DFT results

We ran MACE-MPA-0 (machine-learned potential) on CaSrSn2O6 (Fm-3m) and found that its longitudinal speed of sound in a polycrystal is 6.793 km/s, its transverse speed of sound in a polycrystal is 3.887 km/s and its elastic Debye temperature is 537.8 K.
Experiment gives AlAs (F-43m) a longitudinal speed of sound of 5.7 km/s (approximate, derived from GaAs/AlAs superlattice line frequencies with elastic model, along growth axis, Raman folded acoustic phonons) and a Debye temperature of 417 K (sphalerite). We ran DFT-PBEsol on AlAs (aluminum arsenide) and found that its longitudinal speed of sound in a polycrystal is 5.814 km/s, its transverse speed of sound in a polycrystal is 3.263 km/s and its elastic Debye temperature is 380.3 K.
Experimentally, NiH (Fm-3m) has a Debye temperature of 366 K. We ran MACE-MPA-0 (machine-learned potential) on NiH (Fm-3m) and found that its longitudinal speed of sound in a polycrystal is 5.934 km/s, its transverse speed of sound in a polycrystal is 2.782 km/s and its elastic Debye temperature is 500.5 K.
As measured, PbTe (Fm-3m) has a longitudinal speed of sound of 2900 m/s (NaCl type), a transverse speed of sound of 1600 m/s (NaCl type) and a Debye temperature of 168 K (rocksalt, single crystal, calorimetric, thermal relaxation calorimetry). When rock-salt PbTe (Fm-3m) is calculated with MS2, the longitudinal speed of sound in a polycrystal is 3.102 km/s, the transverse speed of sound in a polycrystal is 1.815 km/s and the elastic Debye temperature is 186.2 K.
Experiment gives VN (Fm-3m) a Debye temperature of 527 K (NaCl type, 298 K, diffraction, X-ray Debye-Waller factors). We ran PET-OMat-S (machine-learned potential) on cubic VN and found that its longitudinal speed of sound in a polycrystal is 8.846 km/s, its transverse speed of sound in a polycrystal is 4.915 km/s and its elastic Debye temperature is 789.9 K.
Measurements on SnS (Pnma) find a longitudinal speed of sound of 3.715 km/s (ultrasonic pulse echo) and a transverse speed of sound of 1701 m/s (ultrasonic pulse echo). Measurements on SnS (phase not stated) find a Debye temperature of 270 K (80 K). We ran DFT-r2SCAN on rock salt SnS and found that its longitudinal speed of sound in a polycrystal is 4.508 km/s, its transverse speed of sound in a polycrystal is 2.557 km/s and its elastic Debye temperature is 291.5 K.
When intermetallic LiIn (Pm-3m) is calculated with DFT-PBE, the longitudinal speed of sound in a polycrystal is 3.444 km/s, the transverse speed of sound in a polycrystal is 2.053 km/s and the elastic Debye temperature is 249.1 K.
When TaTi3C4 (tantalum titanium carbide) (Pm-3m) is calculated with SevenNet-0 (machine-learned potential), the longitudinal speed of sound in a polycrystal is 7.904 km/s, the transverse speed of sound in a polycrystal is 4.393 km/s and the elastic Debye temperature is 665.8 K.
When SiC (P63mc) is measured, the longitudinal speed of sound is 13260 m/s (6H, 300 K) and the Debye temperature is 1200 K (6H, 300 K). When SiC (phase not stated) is measured, the transverse speed of sound is 7700 m/s (ceramic, hot-pressed). When moissanite-6H (SiC) (initial space group P63mc, form 2) is calculated with GFN1-xTB (tight binding), the longitudinal speed of sound in a polycrystal is 11.43 km/s, the transverse speed of sound in a polycrystal is 6.782 km/s and the elastic Debye temperature is 996.9 K.
We ran DFT-PBEsol on intermetallic FePd (P-6m2) and found that its longitudinal speed of sound in a polycrystal is 5.360 km/s, its transverse speed of sound in a polycrystal is 2.693 km/s and its elastic Debye temperature is 380.4 K.
We ran DFT-PBEsol on GeHfO4 (F-43m) and found that its longitudinal speed of sound in a polycrystal is 6.096 km/s, its transverse speed of sound in a polycrystal is 2.300 km/s and its elastic Debye temperature is 263.3 K.
When delta-TiH2 (Fm-3m) is calculated with MACE-MPA-0 (machine-learned potential) (remark: doubtful: the cell is unstable against strain in DFT), the longitudinal speed of sound in a polycrystal is 7.983 km/s, the transverse speed of sound in a polycrystal is 4.077 km/s and the elastic Debye temperature is 707.8 K.